Computed values

KO3 (I4/mcm) by DFT-r2SCAN -> formation enthalpy -0.67 eV per atom [observed: formation enthalpy = -259.8 kJ/mol (powder)]
(CH7N4)(N2SO2F5) (P-1, No. 2) by r²SCAN+rVV10 -> magnetic moment per atom 0.00 Bohr magnetons per atom